DFT results

Al4C2Ge in R3m | r2SCAN+rVV10 (remark: doubtful: it includes the strain energy of another functional's geometry) | formation energy 0.09 eV atom⁻¹
Na2PbO2 in P212121 | LDA (remark: doubtful: it includes the strain energy of another functional's geometry) | formation energy -1.49 eV atom⁻¹
La3Ni2CuZn12 in P-62m | GGA-PBE | formation energy -0.26 eV atom⁻¹
Nb3AsP2 in Cm, ordered, space group Cm, 25% unlike pairs | GGA-PBE (remark: doubtful: it includes the strain energy of another functional's geometry) | formation energy -0.91 eV atom⁻¹
NbPtSiP in P4/nmm | optB88-vdW (remark: doubtful: it includes the strain energy of another functional's geometry) | formation energy -0.33 eV atom⁻¹
In4P2AsSb in Pmm2 | GGA-PBE | formation energy -0.18 eV atom⁻¹
AlLuO3 in P-3m1 | GGA-PBE (remark: doubtful: it includes the strain energy of another functional's geometry) | formation energy -2.78 eV atom⁻¹
ZnTe in P63mc | GGA-PBE | formation energy -0.59 eV atom⁻¹; vs observed: ZnTe (F-43m): formation enthalpy -28.5 kcal/mol (298 K)
Sc2PbSnO6 in Pmm2 | GGA-PBEsol | formation energy -2.08 eV atom⁻¹
TiVSi4 in Amm2 | MACE-MPA-0 (machine-learned potential) | formation energy -0.44 eV atom⁻¹
L10 TiAl | SCAN (remark: doubtful: it includes the strain energy of another functional's geometry) | formation energy -0.45 eV atom⁻¹; vs observed: formation enthalpy -72.7 kJ/mol, or -0.377 eV per atom
LaLuGa2O6 in P4/mmm | RPBE (remark: doubtful: it includes the strain energy of another functional's geometry) | formation energy -2.20 eV atom⁻¹